{"compound": "Hf2N5Ti3", "space_group": "Immm", "system": "(001)-plane biaxial strain: -1.6%", "method": "CHGNet 0.3.0 (machine-learned potential)", "V/N [Å^3/atom]": 10}
{"compound": "BaTiO3", "space_group": "Amm2", "system": "-2% biaxial strain in the (100) plane", "method": "PET-OMAD-S (machine-learned potential)", "V/N [Å^3/atom]": 12, "measured": "unstrained BaTiO3 (Amm2): volume 12.87 Å³/atom (diffraction)"}
{"compound": "C2Cr2TaTi", "space_group": "P4mm", "method": "SevenNet-0 (machine-learned potential)", "V/N [Å^3/atom]": 11}
{"compound": "NbPtSe4", "space_group": "P2/m", "method": "PBE+D3(BJ)", "V/N [Å^3/atom]": 21}
{"compound": "Ge7Si", "space_group": "P-43m", "method": "r2SCAN+rVV10", "V/N [Å^3/atom]": 22}
{"compound": "AlGaSc2Se6", "space_group": "R3", "method": "DFT (PBEsol)", "V/N [Å^3/atom]": 23}
{"compound": "Br2FNa", "space_group": "P4/mmm", "method": "DFT (PBE)", "V/N [Å^3/atom]": 25}
{"compound": "Al2Ni", "space_group": "P-3m1", "method": "revPBE", "V/N [Å^3/atom]": 14}
{"compound": "AsGaInP", "space_group": "Pmm2", "method": "PET-MAD-S 1.6+D3(BJ) (machine-learned potential)", "V/N [Å^3/atom]": 24}
{"compound": "hcp Cu", "space_group": "P63/mmc", "system": "+1.5% biaxial strain in the (10-10) plane", "method": "GFN1-xTB (tight binding)", "V/N [Å^3/atom]": 14, "measured": "unstrained Cu (Fm-3m): volume 11.81 Å³/atom (diffraction)"}
{"compound": "MgS8Y4Zn", "space_group": "F-43m", "system": "under 0.5 GPa pressure", "method": "MACE-MPA-0 (machine-learned potential)", "V/N [Å^3/atom]": 24}
{"compound": "Si4TaTi3", "space_group": "Pmmm", "method": "WC", "V/N [Å^3/atom]": 15}
{"compound": "TaNb3AsP3", "space_group": "Cm", "system": "+1% biaxial strain in the (001) plane", "method": "DFT (PBEsol)", "V/N [Å^3/atom]": 16}
{"compound": "Ba2ZrTiO6", "space_group": "P4/mmm", "system": "-2.25% biaxial strain in the (001) plane", "method": "rigid-ion Morse (force field)", "V/N [Å^3/atom]": 13}
{"compound": "BCoMo", "space_group": "Pnma", "method": "DFT (PBE)", "V/N [Å^3/atom]": 10, "measured": "volume 10.39 Å³/atom (diffraction)"}
{"compound": "MgSSeZn", "space_group": "P3m1", "system": "(0001)-plane biaxial strain: -1.5%", "method": "PET-OMAD-S (machine-learned potential)", "V/N [Å^3/atom]": 22}